Simulation summary

ordered Mg0.25Cd0.25Zn0.5S in Amm2, #38 | PBE | hole effective mass (harmonic mean over directions) 0.529 m₀
N2 Nb1 Ti1 in P4/mmm, #123, (110)-plane biaxial strain: +0.8% | r2SCAN | atomic volume 10.3 A^3/atom
ordered In0.5Ga0.5As in P3m1, #156, (11-20)-plane biaxial strain: +0.75% | PBEsol | total energy per atom referenced to zero strain 0.955 meV per atom | direction-averaged in-plane stress σip (positive for tension) 0.884 GPa
Hf5ZrN6 in C2/m, -3% biaxial strain in the (001) plane, other dimensions held | PBEsol | computed electronic band gap 0.00 eV
Al2 In4 P5 Sb1 in Pm, #6, uniaxial strain ε = -3% along [001] | HSE06@PBE | computed minimum direct energy gap 1.117 eV
24R-silicon carbide, at 6 GPa | Vashishta (force field) | atomic volume 10.1 A^3/atom [measured: SiC (24-layer polytype, R3m) at ambient pressure: volume 10.37 Å³/atom (diffraction)]
rhombohedral iron(III) fluoride | PBE (remark: not the ground state; doubtful: the gap is so narrow that the bands may be inverted) | CBM effective mass 1.89 m₀
H2CoO2 in P-3m1, -1.6% biaxial strain in the (0001) plane | optB88-vdW (remark: doubtful: the average over energy may be far from the value at the Fermi level itself, and can even change the other way) | electronic density of states near the Fermi level (within about 0.2 eV) 0.894 states/eV per atom
Ge1 Sc1 Si1 W1 in Pmc21, #26 | r2SCAN | electronic density of states near the Fermi level (within about 0.2 eV) 0.585 states/eV per atom
B1 lanthanum phosphide, (001)-plane biaxial strain: -1.5% | PBEsol | ρ 5.413 g/cm3 | mean nearest-neighbour distance 2.946 Å | shortest La–neighbor distance in the first coordination shell 2.946 Å | maximum distance from La to its first-shell neighbors 3.004 Å | strain perpendicular to the (001) plane 0.440 % [measured: unstrained LaP (Fm-3m): density 5.22 g/cm³]
Al1 In2 N4 Y1 in I4/mmm, #139 | PBEsol | ρ 6.874 g/cm3 | mean nearest-neighbour distance 2.147 Å | a-axis length 4.675 Å | c lattice constant 8.878 Å | mean distance between the aluminum site and the 2 closest atoms 1.988 Å
zinc-blende gallium arsenide in F-43m, #216, lattice parameters set to AlAs values | PBE0@PBE | computed minimum direct energy gap 1.593 eV [measured: unstrained GaAs (F-43m): band gap 1.43 eV (bulk)]
Ga5 In1 N6 in Cm, #8, uniaxial strain ε = +2% along [001] | LDA | CBM effective mass 0.15 m₀
Ti2Nb2VN5 in R3m, +1.5% biaxial strain in the (0001) plane, other dimensions held | PBEsol | electronic density of states near the Fermi level (within about 0.2 eV) 0.486 states/eV per atom
ordered Sn0.1Si0.9 in R3m, #160, +2.25% shear, axes [11-20] and [0001] | PBE | mean nearest-neighbour distance 2.381 Å | shortest Si–neighbor distance in the first coordination shell 2.349 Å | maximum distance from Si to its first-shell neighbors 2.612 Å
Ga2 Pb2 Te5 in P-3m1, #164 | r2SCAN+rVV10 | ρ 7.295 g/cm3 | mean nearest-neighbour distance 2.969 Å | a-axis length 4.212 Å | mean distance between the lead site and the 6 closest atoms 3.183 Å
Ge1 N4 O1 Se1 Si3 in P1, #1, ordering with P1 symmetry, 42% of pairs unlike | PBEsol | computed electronic band gap 3.55 eV
N2 V1 Zr1 in P-3m1, #164 | RPBE (remark: doubtful) | lowest zone-centre optic mode frequency (negative when imaginary) 145.3 cm⁻¹
InBPAs in Ima2 | PET-OMat-S (machine-learned potential) | atomic volume 19.4 A^3/atom
Ba4 Bi1 Sb1 in I4mm, #107, (001)-plane biaxial strain: -2% | r2SCAN | total energy per atom referenced to zero strain 5.664 meV per atom | direction-averaged in-plane stress σip (positive for tension) -0.960 GPa
Mn3Ga in Pm-3n | PBE (remark: not the ground state; doubtful) | electronic density of states near the Fermi level (within about 0.2 eV) 1.412 states/eV per atom | spin polarization around the Fermi energy 31.21 % | maximum local spin moment 0.372 μ_B [measured: Mn3Ga (D0_22, I4/mmm): ordered moment 3.29 μB (for Mn, 2b site, total magnitude, tilted 21 deg from c-axis, neutron diffraction)]
gallium phosphide in R-3m, #166, (10-10)-plane biaxial strain: -0.8% | PBE (remark: without LO-TO splitting) | highest phonon wavenumber at q = 0 (without LO–TO splitting) 454 cm⁻¹ [measured: unstrained GaP (F-43m): highest zone-centre phonon 364.2 cm⁻¹ (far-infrared ellipsometry)]
WAsBr in P-6m2 | PBEsol (remark: doubtful: it includes the strain energy of another functional's geometry) | formation energy per atom 0.17 eV per atom
cubic calcium titanate, at 4 GPa | LDA | computed electronic band gap 1.83 eV [measured: CaTiO3 (perovskite, Pnma) at ambient pressure: band gap 3.5 eV (approximate)]